crystal, space group, case, theory, remark, result, experiment
CaB2PtO6, R-3, +1.5% biaxial strain in the (10-10) plane, PBE, -, strain-induced change in total energy 2.699 meV/atom; average in-plane stress (σ_xx + σ_yy)/2 (tensile > 0) 2.913 GPa, -
KBaZrNbO6, F-43m, -, LDA, -, volume 13.2 Å³/atom, -
B2 MgTl, Pm-3m, ε_biax = +1.5% in the (001) plane, r2SCAN, without LO-TO splitting, highest phonon wavenumber at q = 0 (without LO–TO splitting) 147 cm^-1, -
ordered Si1.5Ge1.5N4, Pm, ε_biax = -2.4% in the (001) plane, PET-OMat-S (machine-learned potential), -, strain-induced change in total energy 17.01 meV/atom; average in-plane stress (σ_xx + σ_yy)/2 (tensile > 0) -10.01 GPa, -
Ba2HfZrO6, P4/mmm, under an applied pressure of 1.5 GPa, vdW-DF, doubtful, harmonic mean of the directional hole effective masses 1.218 m₀, -
K3BaSe2Cl, P4/mmm, -, rev-vdW-DF2, -, bulk modulus B 20 GPa, -
ZrMo2O8 (zirconium molybdate), -, two-dimensional (2D) nanosheet, GLLB-SC, -, electron band mass 0.84 m₀, -
YNbO4 (yttrium niobate), P-4m2, -, PBEsol, -, volume 11.3 Å³/atom, YNbO4 (C2/c): volume 12.22 Å³/atom (diffraction)